{"compound": "Cu2ZrCl6", "space_group": "R-3", "method": "r2SCAN+rVV10", "volume [Å³ per atom]": 22.6}
{"compound": "Li5MgSi2", "space_group": "P-4m2", "method": "GGA-PBEsol", "volume [Å³ per atom]": 15.1}
{"compound": "AgP₂ (silver phosphide)", "space_group": "P2₁/c", "measured": "volume 18.76 Å³/atom (diffraction)", "method": "r²SCAN", "volume [Å³ per atom]": 18.9}
{"compound": "Li10SrGe6O18", "space_group": "P1", "method": "r²SCAN", "volume [Å³ per atom]": 11.4}
{"compound": "PdBO2", "space_group": "R-3m", "method": "r²SCAN", "volume [Å³ per atom]": 8.3}
{"compound": "KY(CN₂)₂", "space_group": "R-3m", "method": "r²SCAN", "volume [Å³ per atom]": 15.9}
{"compound": "InSiHS", "space_group": "P-3m1", "method": "r2SCAN+rVV10", "volume [Å³ per atom]": 21.3}
{"compound": "WReFe intermetallic", "space_group": "P3m1", "method": "r²SCAN", "volume [Å³ per atom]": 14.4}
{"compound": "CsInF4", "space_group": "P4/mbm", "method": "r²SCAN", "volume [Å³ per atom]": 18.6}
{"compound": "ThSe₂Cl₂", "space_group": "C2/m", "method": "r2SCAN+rVV10", "volume [Å³ per atom]": 29.4}
{"compound": "NaLi₂Sb (sodium lithium antimonide)", "space_group": "F-43m", "method": "r²SCAN", "volume [Å³ per atom]": 21.1}
{"compound": "Pt₂Zn intermetallic", "space_group": "I4/mmm", "method": "r²SCAN", "volume [Å³ per atom]": 14.5}
{"compound": "Mg₂RuZn intermetallic", "space_group": "Fm-3m", "method": "r²SCAN", "volume [Å³ per atom]": 15.5}
{"compound": "CsKHfCl₆ (cesium potassium hafnium chloride)", "space_group": "P6₃mc", "method": "r²SCAN", "volume [Å³ per atom]": 29.9}
{"compound": "NaPd₂In intermetallic", "space_group": "I4/mmm", "method": "DFT-LDA", "volume [Å³ per atom]": 16.1}
{"compound": "PaC (protactinium carbide)", "space_group": "Fm-3m", "method": "r²SCAN", "volume [Å³ per atom]": 16.4}